Simulation summary

r2SCAN meta-GGA run on Nb1 O6 Ru1 Sr2 (space group P4/mmm) (remark: doubtful) finished: net magnetic moment μ = 0.10 μ_B/atom
AM05 run on B2 Fe5 Si1 (space group I4/mcm) finished: net magnetic moment μ = 1.10 μ_B/atom; vs lab value: saturation moment per atom 1.169 μB (tetragonal Cr5B3-type, powder, 10 K, M(H) magnetisation)
DFT-LDA run on Cu1 Mn1 N2 Rb1 (space group P4̄m2), at 3 GPa finished: net magnetic moment μ = 0.52 μ_B/atom
DFT (PBE) run on C2 Fe1 Ir2 Ni1 (space group P6̄2m) finished: net magnetic moment μ = 0.49 μ_B/atom
PBE+D3(BJ) run on S6 Se2 Sn3 V1 (space group P2/m), +0.8% biaxial strain in the (001) plane finished: net magnetic moment μ = 0.06 μ_B/atom
r2SCAN meta-GGA run on F6 Li1 Sr1 V1 (space group P3̄1c) finished: net magnetic moment μ = 0.22 μ_B/atom
DFT (PBEsol) run on Cr1 N3 Nb1 Zr1 (space group Imm2) finished: net magnetic moment μ = 0.34 μ_B/atom
DFT (PBE) run on NiAs-type CrSb (space group P63/mmc), at 7.5 GPa finished: net magnetic moment μ = 1.16 μ_B/atom